When unstrained Fe0.333Co0.333Ni0.333 (alloy, Fm-3m) is measured, the saturation moment per atom is 1.702 μB (5 K, SQUID magnetometry). With WC, we obtain for FeCoNi in P2/m (ε_[001] = +1.6%, uniaxial) a magnetization M of 1.64 μB per atom. Calculations on YVSe2Te2 in P-6m2 with DFT-r2SCAN yield a magnetization M of 0.00 μB per atom. Calculations on Sr3NiIrO6 in R-3c with DFT-PBEsol yield a magnetization M of 0.11 μB per atom. Experimentally, MnBi (P63/mmc) has a net moment of 2.05 μB/atom (at 5 K, by magnetometry, on a single crystal). Calculations on MnBi in P63/mmc with DFT-PBE yield a magnetization M of 1.81 μB per atom. With DFT (LDA), we obtain for Fe2CoPt2 in I4mm a magnetization M of 1.49 μB per atom. Calculations on a 2D sheet of Fe2PCl with DFT-PBE yield a magnetization M of 1.29 μB per atom. Calculations on MnNiP in P-62m with DFT (LDA) yield a magnetization M of 0.72 μB per atom. Calculations on FeIrP in Amm2 with DFT-PBE yield a magnetization M of 0.69 μB per atom. With LAK, we obtain for hexagonal FeTe in P63/mmc (initialized in the P63/mmc phase) a magnetization M of 1.15 μB per atom. Calculations on Ta7Fe6 in R-3m (biaxially strained by -0.8% in the (0001) plane) with DFT-PBEsol yield a magnetization M of 0.51 μB per atom. With DFT (LDA), we obtain for a sheet of NiCoSeTe (remark: doubtful: it relaxed to a cell whose proportions differ from the given one's by over 8%) a magnetization M of 0.00 μB per atom. Calculations on CoPdFe in P-3m1 with DFT-PBEsol yield a magnetization M of 1.56 μB per atom. Calculations on Fe7Pt8Pd in Cmmm with DFT-PBEsol yield a magnetization M of 1.44 μB per atom. With DFT-HSE06, we obtain for orthorhombic CrVO4 in Cmcm (-0.5% uniaxial strain along [001]) a magnetization M of 0.50 μB per atom. With DFT-PBEsol, we obtain for Sr2ZrRuO6 in C2/m a magnetization M of 0.20 μB per atom. Calculations on eskolaite (Cr2O3) (ε_[0001] = -1.5%, uniaxial) with DFT-PBEsol yield a magnetization M of 0.00 μB per atom. Calculations on KMnZn3F9 in P-6c2 with DFT-r2SCAN yield a magnetization M of 0.36 μB per atom. With DFT-PBE, we obtain for Ti3ReS8 in P-6m2 (lattice parameters set to Mo3ReS8 values) a magnetization M of 0.00 μB per atom. Calculations on Ba2MgIrO6 in Fm-3m with DFT-PBEsol yield a magnetization M of 0.23 μB per atom. In the lab, unstrained NiFe (alloy, Fm-3m) shows a saturation moment per atom of 1.64 μB (magnetic induction). Calculations on NiFe in P-6m2 (-2.4% uniaxial strain along [1-100]) with DFT-r2SCAN yield a magnetization M of 1.68 μB per atom. When MnCo2Ge (Fm-3m) is measured, the saturation moment per atom is 1.27 μB (magnetisation measurement). Calculations on MnCo2Ge in Fm-3m with PW91 yield a magnetization M of 1.25 μB per atom. Calculations on Fe6PtCu in P4/mmm with DFT-r2SCAN yield a magnetization M of 2.14 μB per atom. With DFT-PBEsol, we obtain for MnTe in Fm-3m (biaxially strained by +1% in the (111) plane) (remark: not the ground state) a magnetization M of 2.13 μB per atom. With DFT-r2SCAN, we obtain for RbNaVO3 in Cmcm a magnetization M of 0.17 μB per atom.